At the r2SCAN level, LuO(OH) in P2<sub>1</sub>/m, no. 11 shows a static relative permittivity of 18.1.
At the r²SCAN+rVV10 level, NaBP2O7 in P2/c shows a total magnetic moment per atom of 0.00 μ_B/atom.
At the PBEsol level, Ga<sub>2</sub>S<sub>3</sub> in C2, no. 5 shows a high-frequency dielectric constant of 6.69, a minimum optical phonon frequency at q = 0 of 83 cm⁻¹, a highest zone-centre vibrational frequency including the LO shift of 407 cm⁻¹ and a combined spectral width of the hyperbolic regions of 106 cm⁻¹. Experimentally, Ga2S3 (γ, F-43m) has an electronic permittivity of 5.8 (298 K, infrared reflectivity).
At the r²SCAN, Reuss's bound at 300 K level, Ca<sub>2</sub>Ir<sub>3</sub>Al<sub>9</sub> in Cmcm, no. 63 shows a B<sub>R</sub> (300 K, r2SCAN) of 113.9 GPa.
According to r2SCAN, Th4Ge3 in I-43d has a slope of wavenumber versus pressure for the highest mode at the Brillouin zone centre of 2.93 cm⁻¹ per GPa, a −∂ln ω/∂ln V of the highest-frequency phonon at Γ of 1.33, a pressure coefficient of the highest-frequency Raman mode of 2.93 cm⁻¹ per GPa, a lowest Grüneisen coefficient of Brillouin-zone-centre vibrations with frequencies exceeding 50 cm⁻¹ of 0.63, a bulk modulus K under hydrostatic loading of 85 GPa and an ω<sub>max</sub>(Γ) without LO-TO splitting of 187 cm⁻¹.
According to r2SCAN, ErBiO<sub>3</sub> in R3c, no. 161 (remark: 4f moments left out) has a total magnetic moment per atom of 0.00 μ_B/atom.
According to r2SCAN, ThC3 in R-3m has an average volume per atom of 16.9 A^3/atom.
At the r2SCAN level, KTa<sub>3</sub>O<sub>5</sub>F<sub>6</sub> in P-62m, no. 189 shows a high-frequency dielectric constant of 2.97, a minimum optical phonon frequency at q = 0 of 53 cm⁻¹, a highest zone-centre vibrational frequency including the LO shift of 906 cm⁻¹ and an average frequency ω<sub>avg</sub> of the polar lattice vibrations of 112 cm⁻¹.
At the r2SCAN level, NaMn<sub>2</sub>SbSe in P4mm, no. 99 shows an average volume per atom of 26.7 A^3/atom.
According to r²SCAN+rVV10, InSe in R-3m, no. 166 has a volumetric mass density of 5.44 g/cm3, a formation energy with respect to competing phases of -38 meV/atom and an atomisation energy per atom of 3.32 eV per atom. In experiments on InSe (phase not stated), the density is 5560 kg/m³.
According to r²SCAN+rVV10, CaPb2As2 in P-3m1 has a total magnetic moment per atom of 0.00 μ_B/atom.
According to HSE06, CsLiTlVO<sub>4</sub> in Cmc2<sub>1</sub>, no. 36 has a calculated direct gap E<sub>g</sub>^dir of 5.19 eV and a calculated band gap with SOC of 4.85 eV.
At the LDA level, Ba<sub>3</sub>N in P6<sub>3</sub>/mcm, no. 193 shows a volumetric mass density of 4.39 g/cm3 and a density of states at the Fermi energy of 0.75 per eV per atom.
According to r²SCAN+rVV10, RhReAs2Te2 in Pc has a volumetric mass density of 9.49 g/cm3, a formation energy with respect to competing phases of 19 meV/atom and an atomisation energy per atom of 4.51 eV per atom.
According to r²SCAN+D4, Nb2Mo2O11 in C2/m has a total magnetic moment per atom of 0.00 μ_B/atom.
At the r²SCAN+rVV10 level, Li<sub>2</sub>ZnGe in P6<sub>3</sub>/mmc, no. 194 shows an average volume per atom of 16.0 A^3/atom. Measurements on Li2ZnGe (F-43m) find a volume of 14.28 Å³/atom (diffraction).